DFT results

Q: What does hybrid DFT (HSE06) give for As1 La6 P3 (Cm, monoclinic)?
A: The volume per atom is 32.5 Å3/atom.

Task: estimate the DFT-PBEsol result for Al2 As3 Ga1 (I-4m2, tetragonal) (under uniaxial strain of +1% in the [001] direction).
Answer: volume per atom 22.9 Å3/atom

Q: What does HISS give for C4 Si2 Ta1 W1 (P3m1, trigonal)?
A: The volume per atom is 11.6 Å3/atom.

In experiments on unstrained CoFe (Pm-3m), the volume is 11.66 Å³/atom (diffraction).
Q: What does hybrid DFT (HSE06) give for B2 CoFe ((110) biaxial strain, ε = +2.4%)?
A: The volume per atom is 12.2 Å3/atom.

Task: estimate the DFT (LDA) result for F (fluorine) (I4/m, tetragonal).
Answer: volume per atom 12.5 Å3/atom

In experiments on ZnS (P63mc), the volume is 19.81 Å³/atom (diffraction).
Q: What does PBEsol+U give for wurtzite ZnS (P63mc)?
A: The volume per atom is 18.4 Å3/atom.

Task: estimate the DFT (r2SCAN) result for Al3 In1 N4 (Amm2, orthorhombic) (under uniaxial strain of -2.4% in the [100] direction).
Answer: volume per atom 11.5 Å3/atom

Task: estimate the PET-OMat-S (machine-learned potential) result for Mg5 O6 Zn1 (R32, rhombohedral) ((0001) biaxial strain, ε = +1%).
Answer: volume per atom 11.6 Å3/atom

Q: What does hybrid DFT (HSE06) give for Al1 C1 Ti2 (R-3m, rhombohedral)?
A: The volume per atom is 13.8 Å3/atom.

As measured, Co1 Ta2 (I4/mcm) has a volume of 15.49 Å³/atom (diffraction).
Q: What does BEEF-vdW give for Co1 Ta2 (I4/mcm, tetragonal)?
A: The volume per atom is 15.6 Å3/atom.

Q: What does hybrid DFT (HSE06) give for La2 O6 Sr1 Ti1 (R-3, rhombohedral)?
A: The volume per atom is 14.6 Å3/atom.

Task: estimate the r²SCAN+D3(BJ)-ATM result for Cu2 S2 Se2 Sn1 Zn1 (Fmm2, orthorhombic).
Answer: volume per atom 21.1 Å3/atom

Task: estimate the DFT-PBEsol result for Ag2 Ge1 S2 Te1 (Imm2, orthorhombic).
Answer: volume per atom 24.4 Å3/atom

Task: estimate the DFT-PBEsol result for Cu2 Mg1 S3 Se1 Si1 (Cm, monoclinic).
Answer: volume per atom 19.0 Å3/atom

When GeO2 (P42/mnm) is measured, the volume is 9.21 Å³/atom (diffraction).
Task: estimate the DFT-PBEsol result for GeO₂ (germanium oxide) (Pna2₁, orthorhombic) (remark: doubtful: two programs disagree under PBEsol).
Answer: volume per atom 15.6 Å3/atom

Q: What does DFT (LDA) give for IrRh2Ga3 (P4/mmm)?
A: The volume per atom is 13.3 Å3/atom.